formula	space group	system	functional	remark	result	measured
Au$_3$Ni	Pm$\bar{3}$m	in the Pt$_3$Ni lattice	LDA	doubtful	magnetic moment per atom 0.0 μB per atom	-
BaLiTeF	P4/nmm	-	SevenNet-l3i5 (machine-learned potential)	-	average volume per atom 25 Å³ per atom	-
YPt$_2$Ga$_2$	I4/mmm	(110) plane strained biaxially by -1.5%	PET-OMAD-S (machine-learned potential)	-	energy relative to the unstrained structure 5.322 meV atom⁻¹; average of the two in-plane principal stresses (tension taken as positive) -3.082 GPa	-
MnC2O6	P21/c	-	PBE+D3(BJ)	-	magnetic moment per atom 0.3 μB per atom	-
zinc-blende GaN	F$\bar{4}$3m	under uniaxial strain of +2.25% in the [001] direction, other dimensions fixed	LDA	-	m$_e$* 0.13 m0	unstrained GaN (zincblende, F-43m): electron mass = 0.15 m_e (band edge)
Li$_6$NAs	P$\bar{6}$m2	-	PBEsol	-	formation energy per atom -0.4 eV/atom	-
TiVO$_4$	P2$_1$/c	-	PBEsol	-	formation energy per atom -2.8 eV/atom	-
CaCu5-type LaNi$_5$	P6/mmm	-	PBEsol	-	lattice parameter a 4.914 Å; length of lattice vector c 3.918 Å; mass density 8.761 g/cc; average nearest-neighbor distance ⟨d$_{NN}$⟩ 2.489 Å; minimum first-shell coordination distance d$_{min}$ of La 2.837 Å; maximum distance from La to its first-shell neighbors 3.143 Å	a = 5.014 Å, density = 8.3 g/cm³ (CaCu5 type, X-ray density from lattice constants)
InGaAlSb$_3$	P3m1	-	PBE	-	formation energy per atom -0.1 eV/atom	-
SrMn2O4	Pnma	-	PBE+U	-	maximum local spin moment 4.020 μB	-
wolframite InTaO4	P2/c	-	PBEsol	-	lowest Γ-point phonon frequency excluding acoustic modes (imaginary reported as negative) 106.2 cm^-1; relative permittivity ε$_r$ (electronic contribution, averaged over directions) 4.936; zero-frequency electronic refractive index (directional average) 2.222	-
MnFe$_2$Co	P3m1	-	PBEsol	-	mean density of states in a window of roughly ±0.2 eV centred on E$_F$ 1.332 states/eV per atom; avg. Fermi velocity v$_F$ 2.779 10⁵ m/s; Drude plasma energy ħω_p averaged over directions 5.858 eV; intraband plasma frequency ω$_p$ (E ∥ ab) 5.957 eV; c-axis Drude plasma frequency 5.655 eV; orientationally averaged ρλ figure of merit 4.636 10⁻¹⁶ Ω m²	-
Ni$_3$GeSi$_2$	P2$_1$/m	-	PBEsol	-	minimum first-shell coordination distance d$_{min}$ of Ge 2.345 Å; maximum distance from Ge to its first-shell neighbors 2.714 Å	-
SnO2	P63mc	-	r2SCAN+D3(BJ)	-	average volume per atom 13 Å³ per atom	SnO2 (P42/mnm): volume = 11.91 Å³/atom (diffraction)
B$_2$NP	R3m	(0001) plane strained biaxially by -1.6%	LDA	-	lattice parameter a 2.830 Å; length of lattice vector c 14.40 Å; mass density 3.322 g/cc; average nearest-neighbor distance ⟨d$_{NN}$⟩ 1.662 Å; minimum first-shell coordination distance d$_{min}$ of B 1.562 Å; maximum distance from B to its first-shell neighbors 1.956 Å	-
CdHg$_4$S$_5$	R3m	-	PET-OMAD-S (machine-learned potential)	-	average volume per atom 25 Å³ per atom	-
dhcp Al	P6$_3$/mmc	-	r2SCAN	-	lowest Γ-point phonon frequency excluding acoustic modes (imaginary reported as negative) 98.62 cm^-1	-
PbZrO$_3$	P4mm	(001) plane strained biaxially by -1.5%	PET-MAD-S 1.6 (machine-learned potential)	-	lowest Γ-point phonon frequency excluding acoustic modes (imaginary reported as negative) -47.28 cm^-1	-
B2 FeAl	-	-	PBEsol	-	average volume per atom 12 Å³ per atom	volume = 12.32 Å³/atom (diffraction)
Hf$_3$InN$_4$	Pm$\bar{3}$m	-	SevenNet-l3i5 (machine-learned potential)	-	shear modulus (VRH average) 99.99 GPa; VRH-averaged elastic modulus E 267.6 GPa; elastic constant C$_{11}$ 469.9 GPa; elastic constant C$_{12}$ 178.8 GPa; elastic constant C$_{44}$ 77.45 GPa; ν$_H$ 0.338	-
Lu$_2$O$_3$	P$\bar{4}$m2	-	PBEsol	-	mass density 9.156 g/cc; average nearest-neighbor distance ⟨d$_{NN}$⟩ 2.206 Å; lattice parameter a 3.669 Å; length of lattice vector c 5.361 Å; Lu-site bond length averaged over the 6 nearest neighbours 2.238 Å	Lu2O3 (phase not stated): density = 9.42 g/cm³ (cubic)
Mo$_2$S$_3$Se	-	2D sheet	revPBE	-	calculated smallest direct gap 1.610 eV	-
CdHg3Zn2Se6	P3m1	-	PBEsol	-	formation energy per atom -0.4 eV/atom	-
L12 Ni$_3$Fe	-	-	LDA	-	magnetic moment per atom 1.1 μB per atom	saturation moment per atom = 1.183 μB (magnetic induction)
ThB$_{12}$	Fm$\bar{3}$m	-	vdW-DF-cx	-	average volume per atom 8 Å³ per atom	-
γ-CuBr	F-43m	-	HSE06	-	calculated energy gap 2.2 eV	band gap = 3.1 eV (zincblende, low-temperature data where available)
α-ZrNBr	-	(001) plane strained biaxially by +0.8%	MACE-MPA-0+D3(BJ) (machine-learned potential)	-	energy relative to the unstrained structure 1.396 meV atom⁻¹; average of the two in-plane principal stresses (tension taken as positive) 1.313 GPa	-
YVS$_6$	-	2D sheet, ε$_{biax}$ = +1.2% in plane	r2SCAN+rVV10	doubtful: the average over energy may be far from the value at the Fermi level itself, and can even change the other way	mean density of states in a window of roughly ±0.2 eV centred on E$_F$ 0.253 states/eV per atom	-
YAl$_2$N$_3$	P$\bar{3}$m1	-	PET-MAD-S 1.6 (machine-learned potential)	-	formation energy per atom -1.4 eV/atom	-
InAl$_3$P$_4$	R3m	-	PBE	-	calculated smallest direct gap 1.890 eV	-
Na$_2$AgBi$_3$S$_6$	C2/m	-	PET-MAD-S 1.6 (machine-learned potential)	-	lowest Γ-point phonon frequency excluding acoustic modes (imaginary reported as negative) 29.53 cm^-1	-
CsYHgSe3	Cmcm	+1% biaxial strain in the (001) plane	HSE06@PBE	-	calculated smallest direct gap 2.287 eV	unstrained CsYHgSe3 (orthorhombic, Cmcm): band gap = 2.54 eV (single crystal, (001) face, measured on (001) crystal face)